Calculated properties

Within MACE-MPA-0 (machine-learned potential), GeSiO4 in I-4 (-1% uniaxial strain along [100]) is found to have a cell volume per atom of 16.1 Å³/atom. VTi₂HfO₈ in Imm2, orthorhombic was studied in hybrid DFT (HSE06), where its net magnetization equals 0.08 μ_B/atom. Within DFT-PBEsol, InLi₅P in P4/mmm, tetragonal is found to have a N(E) within ~0.2 eV of EF of 0.443 states/eV per atom. CdMg₃Te₄ in P-43m, cubic was studied in DFT-PBEsol, where its cell volume per atom equals 33.4 Å³/atom. Within DFT-PBEsol, BPO₄ in C2, monoclinic is found to have a cell volume per atom of 10.4 Å³/atom. In experiments on BPO4 (P3121), the volume is 9.48 Å³/atom (diffraction). Within DFT-PBEsol, AlInO₃ in P6₃/mmc, hexagonal is found to have a static dielectric constant of 10.3. CuInO in C2/c, monoclinic (under an applied pressure of 5 GPa) was studied in DFT (LDA) (remark: doubtful: the average over energy may be far from the value at the Fermi level itself, and can even change the other way), where its N(E) within ~0.4 eV of EF equals 0.200 states/eV per atom. Within hybrid DFT (HSE06), CsH2PO4 in P21 (-2.4% biaxial strain in the (001) plane, other dimensions held) is found to have a computed minimum direct band gap of 7.470 eV. Ga₂CaS₄ in Cccm, orthorhombic (uniaxial [100] strain of -0.75%) was studied in DFT-PBEsol, where its cell volume per atom equals 21.3 Å³/atom. As measured, unstrained Ga2CaS4 (P21/c) has a volume of 22.55 Å³/atom (270 K, diffraction). Na2HCl in R-3m (+3% biaxial strain in the (0001) plane, other dimensions held) was studied in PBE+D2, where its strain energy equals 5.911 meV per atom and its average of the two in-plane principal stresses (tension taken as positive) equals 1.671 GPa. Ga2InN3 in Immm was studied in DFT-PBE, where its computed bandgap equals 0.58 eV. NbSnBaKO₆ in F-43m, cubic was studied in MACE-MPA-0 (machine-learned potential), where its frequency of the lowest Γ-point optical mode (negative values denote imaginary frequencies) equals 111.3 cm-1.